IrSb2 (P21/c): theory against experiment

Band gap. Calculations give 0.81 eV with GW (G₀W₀@r2SCAN), 0.42 eV with rMS-RPBEl, 0.51 eV with DFT (PBEsol), 0.85 eV with G0W0 with spin-orbit coupling, 0.88 eV with HSE12, 0.76 eV with hybrid DFT (HSE06), 0.48 eV with DFT (LDA), 0.80 eV with N12-SX, 0.39 eV with TPSS, 0.49 eV with SCAN+rVV10, 0.59 eV with r2SCAN+rVV10, 0.56 eV with DFT (r2SCAN) and 0.49 eV with SCAN. Experiment gives 0.98 eV (polycrystal, from high-temperature transport measurements).

Density. Calculations give 11 g/cm³ with hybrid DFT (HSE06), 10.9 g/cm³ with r2SCAN+rVV10 and 10.78 g/cm³ with DFT (r2SCAN). In the lab it is 10.98 g/cm³ (300 K) and 11.17 g/cm³ (arsenopyrite, 298 K).